Calculated properties

hexagonal ZnAuSb (space group P6<sub>3</sub>mc, no. 186) / MACE-MPA-0 (machine-learned potential) / C<sub>44</sub>: 7.97 GPa / Poisson's ratio (Voigt–Reuss–Hill average): 0.425 / v<sub>L</sub> (polycrystal): 2.779 km/s / transverse wave speed c<sub>T</sub> in a polycrystalline solid: 1.006 km/s / Debye temperature (elastic): 120.5 K
triclinic CoNi<sub>2</sub>Sn<sub>8</sub> (space group P-1, no. 2) / DFT (r2SCAN) / Debye temperature (elastic): 238.3 K
Mg2CuGaSe4 (space group I-4), at 2 GPa / hybrid DFT (HSE06) / theoretical smallest direct gap: 2.389 eV / median of the optical transition energies: 6.897 eV
monoclinic MnRh<sub>2</sub>Se<sub>4</sub> (space group C2/m, no. 12), cell parameters taken from CoRh<sub>2</sub>Se<sub>4</sub> / DFT (PBEsol) / magnetic moment per atom: 0.36 μB/atom
tetragonal niobium phosphide (space group I4<sub>1</sub>md, no. 109) / SevenNet-l3i5 (machine-learned potential) / bulk modulus B: 193 GPa; vs measured: bulk modulus 207 GPa (synchrotron XRD in a diamond anvil cell)
SrBPO5 (space group P3221), on the lattice of BaBPO5 / hybrid DFT (HSE06) / strong optical absorption onset E<sub>onset</sub> at 10 μm⁻¹: 8.774 eV / R at 589 nm: 5.267 % / n at 589 nm: 1.596 / extinction coefficient at 589 nm: 0.000 / n at 193 nm: 1.727 / extinction coefficient at 193 nm: 0.000
Ca2Ni4AgSn3 (space group P-4m2) / hybrid DFT (HSE06) / theoretical energy band gap: 0.00 eV
hexagonal Pt<sub>2</sub>Al (space group P6<sub>3</sub>/mmc, no. 194) / HLE17 / D(E) averaged from about 0.2 eV below to about 0.2 eV above E<sub>F</sub>: 0.225 states/eV per atom
ScSbSe<sub>3</sub>, 2D sheet, strained +1.6% along both in-plane axes / DFT (PBEsol) (remark: doubtful) / electron affinity (EA): 5.21 eV
tetragonal Ru<sub>2</sub>NiPdSi<sub>2</sub> (space group P4/mmm, no. 123) / DFT (PBEsol) / atomic volume: 12.6 Å³ per atom
cubic Cu<sub>7</sub>In (space group Fm-3m, no. 225) / DFT (PBEsol) / minimum optical phonon frequency ω<sub>min</sub> at the Γ point (imaginary modes negative): 78.96 cm⁻¹
SrCaMo2O8 (space group I-4) / RPA@r²SCAN / ΔE<sub>f</sub>: -2.64 eV per atom
orthorhombic Hf<sub>2</sub>FeIr<sub>3</sub> (space group Cmmm, no. 65), ε = +1.5% along [001], all other strain components zero / DFT-LDA / theoretical energy band gap: 0.00 eV
orthorhombic Zr<sub>3</sub>TiV<sub>2</sub>Ge<sub>4</sub> (space group Amm2, no. 38) / hybrid DFT (HSE06) / atomic volume: 16.9 Å³ per atom
alpha-TiAu / PET-OMAD-S (machine-learned potential) / atomic volume: 16.4 Å³ per atom; vs measured: TiAu (Pm-3m): volume 17.23 Å³/atom (diffraction)
tetragonal BeNaAgSiSe<sub>4</sub> (space group I-4, no. 82), I-4 configuration, 33% heteroatomic pairs / HSE12s (remark: doubtful: it includes the strain energy of another functional's geometry) / relative energy vs. the I-4 ordering with 100% heteroatomic pairs: 93.49 meV atom⁻¹
Fe3Co2 (space group C2/c) / DFT (PBEsol) / atomic volume: 9.8 Å³ per atom
PbHgTe2 (space group Amm2) / DFT-LDA / D(E) averaged from about 0.2 eV below to about 0.2 eV above E<sub>F</sub>: 0.588 states/eV per atom
Ga7AlTe3Se5 (space group P3m1) / MACE-MPA-0+D3(BJ) (machine-learned potential) / minimum optical phonon frequency ω<sub>min</sub> at the Γ point (imaginary modes negative): 15.02 cm⁻¹
orthorhombic FeCoNi<sub>6</sub>B<sub>4</sub> (space group Amm2, no. 38), P = 4 GPa / DFT (r2SCAN) / magnetic moment per atom: 0.38 μB/atom
rhombohedral Ag<sub>6</sub>BiPS<sub>6</sub> (space group R3, no. 146) / PBEsol+D3(BJ) / effective mass of electrons: 0.47 m₀
K2SCl4Br2 (space group I4/mmm) / hybrid DFT (HSE06) / effective mass of electrons: 0.49 m₀
rhombohedral barium orthovanadate (space group R-3m, no. 166), (0001) in-plane biaxial strain of +2% / evGW@r²SCAN / theoretical smallest direct gap: 7.366 eV; vs measured: unstrained Ba3V2O8 (R-3m): band gap 3.57 eV (powder, UV-vis diffuse reflectance)
Sc5Co4Si (space group P4/mmm) / WC / D(E) averaged from about 0.2 eV below to about 0.2 eV above E<sub>F</sub>: 0.438 states/eV per atom / maximum site-projected spin moment: 0.620 Bohr magnetons